An atomically thin sheet of NiTe (same cell size and shape as CuTe) was studied in LDA, where its workfunction equals 4.64 eV.

ScFe$_2$Si$_3$ [I4/mmm, No. 139] was studied in GGA-PBE, where its a-axis length equals 3.787 Å and its cell parameter along the c axis equals 24.24 Å.

Within MACE-MPA-0 (machine-learned potential), ordered Hf$_{0.4}$Zr$_{0.6}$O$_2$ [I4/mmm, No. 139] (ε$_{biax}$ = +3.6% in the (001) plane) is found to have a cell volume per atom of 11.9 Å³ per atom.

ordered Ta$_{0.25}$Nb$_{0.75}$O$_2$ [Cmmm, No. 65] was studied in GGA-PBEsol, where its cell volume per atom equals 11.7 Å³ per atom.

Within LDA, CdZnS2 [P3m1] (remark: doubtful) is found to have a ⟨ε$_∞$⟩ of 6.547.

Within MACE-MPA-0 (machine-learned potential), Al$_3$As$_2$Sb [Imm2, No. 44] is found to have a bulk modulus of 68 GPa.

LiLaBi2 [P4/nmm] was studied in r²SCAN, where its cell volume per atom equals 28.7 Å³ per atom.

Within GGA-PBEsol, GaAl [Cm] is found to have a calculated electronic band gap of 0.00 eV.

ZrNb$_7$ [P2/m, No. 10] was studied in GGA-PBEsol, where its cell volume per atom equals 17.9 Å³ per atom.

wurtzite AlN (ε$_{biax}$ = -0.8% in the (10-10) plane) was studied in GGA-PBE, where its directional harmonic mean hole mass ⟨1/m$_h$*⟩⁻¹ equals 0.656 m0, its energy relative to the unstrained structure equals 1.723 meV/atom and its average in-plane stress (σ$_{xx}$ + σ$_{yy}$)/2 (tensile > 0) equals -3.188 GPa.

NdVGa3 [P63/mmc] was studied in GGA-PBE, where its cell volume per atom equals 19.5 Å³ per atom.

Nb$_3$Zr$_2$N$_5$ [R-3m, No. 166] was studied in r²SCAN, where its electronic density of states near the Fermi level (within about 0.2 eV) equals 0.389 states/eV per atom.

Within GGA-PBEsol, TiSiO$_4$ [P2$_1$, No. 4] is found to have a formation energy of -2.93 eV atom⁻¹.

TaWTi$_2$Si$_4$ [Pmm2, No. 25] (ε$_{biax}$ = -1% in the (100) plane) was studied in PET-OMat-S (machine-learned potential), where its cell volume per atom equals 15.2 Å³ per atom.

PdAuSn$_6$Bi$_2$ [P2, No. 3] was studied in LAK (remark: doubtful), where its electronic density of states near the Fermi level (within about 0.2 eV) equals 0.337 states/eV per atom.

Within SevenNet-0 (machine-learned potential), CoNi$_2$Ge$_6$ [I4/mmm, No. 139] is found to have a C44 of 18.80 GPa.

Within r²SCAN, Ca$_3$GeO [Imma, No. 74] is found to have an a-axis length of 6.647 Å, a lattice constant b of 9.404 Å, a cell parameter along the c axis of 6.672 Å, a volumetric mass density of 3.326 g cm⁻³ and an average nearest-neighbor distance of 2.506 Å. Experimentally, Ca3GeO (Imma) has a = 6.676, b = 9.441, c = 6.676 Å (single crystal, 100 K, single-crystal XRD, on the paper's own axes).

Within r²SCAN+D3(BJ)-ATM, Mg$_2$CdZn$_2$Se$_5$ [Imm2, No. 44] is found to have a cell volume per atom of 25.0 Å³ per atom.

NaLaBiI [P4/mmm, No. 123] was studied in MACE-MPA-0 (machine-learned potential), where its cell volume per atom equals 36.0 Å³ per atom.

zircon-type ScPO$_4$ [I4$_1$/amd, No. 141] was studied in GGA-PBEsol (remark: doubtful), where its electron effective mass m* equals 2.41 m0.

ordered In$_2$Se$_{0.5}$S$_{0.5}$ [P3m1, No. 156] was studied in PET-OMAD-S (machine-learned potential) (remark: doubtful: it includes the strain energy of another functional's geometry), where its formation energy equals -0.29 eV atom⁻¹.

Within GGA-PBE, MgCdSiGeO$_6$ [R3, No. 146] (ε$_{biax}$ = +2.25% in the (0001) plane) is found to have an electron effective mass m* of 0.28 m0.

An atomically thin sheet of Hf$_3$TiSe$_4$Te$_4$ was studied in GGA-PBE, where its electronic density of states near the Fermi level (within about 0.2 eV) equals 0.235 states/eV per atom.

Within HSE06@PBE, CdSnO$_2$ [P4mm, No. 99] (same cell size and shape as MgSnO$_2$) is found to have a calculated E$_g$ (direct) of 1.559 eV.

Within revTPSS, NiAg$_2$Al$_3$ [P4/mmm, No. 123] ((001) biaxial strain, ε$_∥$ = +1.5%, ε$_⊥$ = 0) is found to have an electronic density of states near the Fermi level (within about 0.2 eV) of 0.296 states/eV per atom.

LaNiAl [Pnma, No. 62] was studied in GGA-PBE, where its net spin moment equals 0.00 Bohr magnetons per atom.

Sr$_2$SBr$_2$ [Ibam, No. 72] was studied in GGA-PBE, where its volumetric mass density equals 3.330 g cm⁻³, its average nearest-neighbor distance equals 2.946 Å, its a-axis length equals 7.946 Å, its lattice constant b equals 11.62 Å, its cell parameter along the c axis equals 7.932 Å and its average distance from the Br site to its 3 nearest neighbors equals 3.140 Å.

Within PBE+U, EuY$_2$O$_4$ [Fd-3m, No. 227] is found to have a net spin moment of 1.00 Bohr magnetons per atom.

Within revTPSS, Hf$_2$CoNiSi$_2$ [R3m, No. 160] (remark: doubtful: it includes the strain energy of another functional's geometry) is found to have a formation energy of -0.69 eV atom⁻¹.

Within LDA, face-centered cubic Ta is found to have a cell volume per atom of 17.8 Å³ per atom. Experimentally, Ta (P-421m) has a volume of 18.34 Å³/atom (diffraction).

In$_3$PAs$_2$ [Pmm2, No. 25] (ε$_{biax}$ = +1% in the (001) plane) was studied in rev-vdW-DF2, where its calculated electronic band gap equals 0.00 eV. Experimentally, unstrained In3PAs2 (alloy, F-43m) has a band gap of 0.7 eV (0 K, transmission edge and photoluminescence).

Within GGA-PBEsol, HfTaAlC [P-3m1, No. 164] (same cell size and shape as TiTaAlC) is found to have an electronic density of states near the Fermi level (within about 0.2 eV) of 0.317 states/eV per atom.